DFT results

- rhombohedral Cs₄CaNi₃F₁₂ (space group R3̄m): r2SCAN highest spin moment of any atom 1.760 Bohr magnetons
- Fe2SiO4 (space group Fmm2), +2.25% shear strain between [010] and [100]: LDA highest spin moment of any atom 3.249 Bohr magnetons, elastic strain energy -3.892 meV per atom, shearing stress (τ) -1.466 GPa [measured: unstrained Fe2SiO4 (Pnma): ordered moment = 4.4 μB (single crystal, for Fe, single-crystal neutron diffraction)]